Calculated properties

Q: What does GGA-PBEsol give for Be₃CdO₄ (Pm) (-1.5% biaxial strain in the (001) plane)?
A: The E(ε) − E(0) is 3.988 meV per atom and the average in-plane stress (tensile positive) is -4.358 GPa.

Task: estimate the PBE+D3(BJ) result for Ti₃Se₂Te₄ (P3m1).
Answer: calculated bandgap 0.00 eV

Q: What does r²SCAN give for WMo7N8 (Cm) (+3% biaxial strain in the (010) plane)?
A: The atomic volume is 10.6 Å³/atom.

Task: estimate the GGA-PBEsol result for Mg2Pb (Fm-3m) (-2% uniaxial strain along [110]).
Answer: lowest Γ-point phonon frequency excluding acoustic modes (imaginary reported as negative) 170.9 1/cm

Task: estimate the GGA-PBEsol result for MoCoSi (F-43m).
Answer: density of states N(E) averaged over approximately EF ± 0.2 eV 1.331 states/eV per atom, mean magnitude of the group velocity on the Fermi surface 1.855 10⁵ m/s, GH 89.86 GPa, Hill Young's modulus EH 237.7 GPa, elastic constant C11 342.6 GPa and elastic constant C12 163.8 GPa

Q: What does GGA-PBEsol give for MgAlB₂C₂ (Pmm2)?
A: The density of states N(E) averaged over approximately EF ± 0.2 eV is 0.188 states/eV per atom.

Q: What does GGA-PBE give for Mg₈Se₂Te₃S₃ (Pm) (remark: doubtful)?
A: The harmonic mean of the directional hole effective masses is 0.607 mₑ.

Task: estimate the r²SCAN result for Al₅PAs₂Sb₂ (Cm) (-2.4% uniaxial strain along [001]).
Answer: harmonic mean of the directional hole effective masses 0.344 mₑ

Task: estimate the GGA-PBE result for V₂TaNbO₈ (Immm).
Answer: longest center-to-vertex distance in the V coordination polyhedron 2.037 angstrom

Q: What does r2SCANh give for Ta₃VO₁₀ (Pm) (+0.75% biaxial strain in the (100) plane)?
A: The calculated bandgap is 2.55 eV.

Q: What does GGA-PBE give for CdHgBe₃Se₅ (Imm2) (+1.2% uniaxial strain along [100])?
A: The harmonic mean of the directional hole effective masses is 0.286 mₑ, the E(ε) − E(0) is 0.766 meV per atom and the axial stress under uniaxial loading (tensile positive) is 0.930 GPa.

Q: What does PET-MAD-S 1.6 (machine-learned potential) give for CdSb2 (P21/m) (remark: without LO-TO splitting)?
A: The highest optical phonon frequency at Γ is 149 1/cm.

Q: What does GGA-PBEsol give for HfZr₃O₈ (Pmm2) (-2% biaxial strain in the (001) plane)?
A: The me* is 0.83 mₑ.

Q: What does LDA give for AuNiPdSb (P3m1) (remark: doubtful)?
A: The density of states N(E) averaged over approximately EF ± 0.2 eV is 0.657 states/eV per atom and the mean magnitude of the group velocity on the Fermi surface is 3.818 10⁵ m/s.

Q: What does CHGNet 0.3.0 (machine-learned potential) give for Sr2RhO4 (I4/mmm)?
A: The atomic volume is 14.2 Å³/atom.

Q: What does PET-OMat-S (machine-learned potential) give for Al2AsSb (P-4m2)?
A: The elastic constant C44 is 41.87 GPa.

Task: estimate the PBE+D3(BJ) result for VTaSe₄ (P-6m2) (spins alternating (10-10) planes) (remark: doubtful).
Answer: density of states N(E) averaged over approximately EF ± 0.4 eV 0.686 states/eV per atom

Q: What does WC+U give for KGdO₂ (R-3m)?
A: The maximum site-projected spin moment is 6.901 μB.

Q: What does GGA-PBE give for silicon pyrophosphate (SiP₂O₇) (P6₃/m)?
A: The atomic volume is 12.0 Å³/atom.
Experiment gives SiP2O7 (P21/c) a volume of 11.01 Å³/atom (diffraction).

Q: What does r²SCAN give for MnTe (F-43m) (at 3 GPa)?
A: The maximum site-projected spin moment is 4.454 μB.
When MnTe (NiAs type, P63/mmc) at ambient pressure is measured, the ordered moment is 5 μB (for Mn).

Task: estimate the HSE06@PBE result for a free-standing 2D crystal of MoSSe.
Answer: calculated bandgap 2.26 eV

Task: estimate the PET-OMat-S (machine-learned potential) result for In₂AlGaO₆ (R3) (-1% biaxial strain in the (0001) plane).
Answer: atomic volume 10.9 Å³/atom

Task: estimate the GGA-PBE result for Pb2ZrTiO6 (Amm2) (remark: doubtful).
Answer: me* 0.32 mₑ

Task: estimate the HSE06+D3(BJ) result for GaAl₃As₃Sb (Ima2).
Answer: calculated smallest valence-to-conduction band gap at the same k-point 1.298 eV